DFT results

Q: What does r2SCAN give for Tl4Ba3V2O8TeBr2 (P-3m1, No. 164)?
A: The cell volume per atom is 23.9 Å3/atom.

Task: estimate the PBEsol result for Lu3Au3Sb4 (I-43d, No. 220).
Answer: cell volume per atom 22.8 Å3/atom

Q: What does r²SCAN+rVV10 give for Hg11Te12 (P-42m, No. 111)?
A: The cell volume per atom is 34.2 Å3/atom.

Task: estimate the r2SCAN result for VMoC (Pna21, No. 33).
Answer: cell volume per atom 11.6 Å3/atom

Task: estimate the HSE06 result for AgCuZnSiS4 (Pna21, No. 33).
Answer: cell volume per atom 19.7 Å3/atom

Q: What does r²SCAN+rVV10 give for GeSi14C15 (Cm, No. 8)?
A: The cell volume per atom is 10.4 Å3/atom.

Q: What does r2SCAN give for HfPd2Ag (I4/mmm, No. 139)?
A: The cell volume per atom is 16.4 Å3/atom.

Q: What does r2SCAN give for KNaTlGaF6 (P42/mmc, No. 131)?
A: The cell volume per atom is 14.3 Å3/atom.

Task: estimate the r2SCAN result for MnFeCo2 (Fm-3m, No. 225).
Answer: cell volume per atom 11.5 Å3/atom

Task: estimate the r2SCAN result for Ti3N4 (P63/m, No. 176).
Answer: cell volume per atom 11.9 Å3/atom

Q: What does r2SCAN give for CaMg3Ni2H8 (C2/c, No. 15)?
A: The cell volume per atom is 10.2 Å3/atom.

Q: What does HSE06 give for BaI2 (P42/mnm, No. 136)?
A: The cell volume per atom is 57.1 Å3/atom.
Experimentally, BaI2 (Pnma) has a volume of 42.18 Å³/atom (diffraction).

Task: estimate the r2SCAN result for Li3Ca3Nd3Mg17Zn3 (R3m, No. 160) (nonmagnetic calculation).
Answer: cell volume per atom 24.1 Å3/atom

Q: What does r2SCAN give for LiNb5O8 (P21/c, No. 14)?
A: The cell volume per atom is 13.4 Å3/atom.

Q: What does r2SCAN give for Th6Pd16Al7 (Fm-3m, No. 225)?
A: The cell volume per atom is 18.3 Å3/atom.

Task: estimate the r²SCANh result for Sr15HgSn8O32 (Pm).
Answer: cell volume per atom 14.7 Å3/atom

Task: estimate the r2SCAN result for LiZn6NbMo16O56 (P1, No. 1).
Answer: cell volume per atom 17.7 Å3/atom

Task: estimate the r2SCAN result for NaMg4Ta4WRu2 (P4/mmm, No. 123).
Answer: cell volume per atom 19.1 Å3/atom

Task: estimate the r2SCAN result for 2H delafossite AuAlO2.
Answer: cell volume per atom 11.1 Å3/atom

Q: What does B3LYP give for Cd2Si2As3P (C2)?
A: The cell volume per atom is 24.3 Å3/atom.

Q: What does PBEsol give for Cs2KCu44Ag6 (P-3m1, No. 164)?
A: The cell volume per atom is 16.3 Å3/atom.

Task: estimate the r2SCAN result for ZrCu4Zn (F-43m, No. 216).
Answer: cell volume per atom 13.6 Å3/atom

Q: What does r²SCAN+rVV10 give for Ag4W9S18I4 (C2)?
A: The cell volume per atom is 22.7 Å3/atom.

Task: estimate the r2SCAN result for Cs4B5C25 (Amm2, No. 38).
Answer: cell volume per atom 14.9 Å3/atom